WS3 (Imma), +1% biaxial strain in the (010) plane | PET-OMat-S (machine-learned potential) | mean atomic volume 20.4 Å³ per atom
cubic InScO₃ (#221) | r²SCAN | mean atomic volume 13.0 Å³ per atom
orthorhombic Cu₂HgSiTe₄ (#40) | GGA-PBEsol | mean atomic volume 27.5 Å³ per atom
hexagonal Pt₆GeSi₂ (#174), at a pressure of 9 GPa | GGA-PBEsol | mean atomic volume 14.1 Å³ per atom
rhombohedral Th₃Au₄ (#148) | r²SCAN | mean atomic volume 24.7 Å³ per atom
cubic ScZn₃B (#221) | GGA-PBEsol | mean atomic volume 14.3 Å³ per atom
B2 TiRu, -2.4% [110] uniaxial strain | r²SCAN | mean atomic volume 14.3 Å³ per atom; vs observed: unstrained TiRu (Pm-3m): volume 14.47 Å³/atom (diffraction)
AlB2-type hafnium diboride | r²SCAN | mean atomic volume 9.9 Å³ per atom; vs observed: volume 9.90 Å³/atom (diffraction)
cubic TiO₂ (titanium dioxide) (#227), (110) in-plane biaxial strain of -2.25% | GGA-PBEsol | mean atomic volume 23.8 Å³ per atom; vs observed: unstrained TiO2 (P42/mnm): volume 10.38 Å³/atom (diffraction)
Mg6WTeO12 (R-3) | GGA-PBEsol | mean atomic volume 11.0 Å³ per atom
orthorhombic HfVO₄ (#65), -0.5% [001] uniaxial strain | GGA-PBE | mean atomic volume 11.4 Å³ per atom
InAl5As6 (P31m) | GGA-PBE | mean atomic volume 24.4 Å³ per atom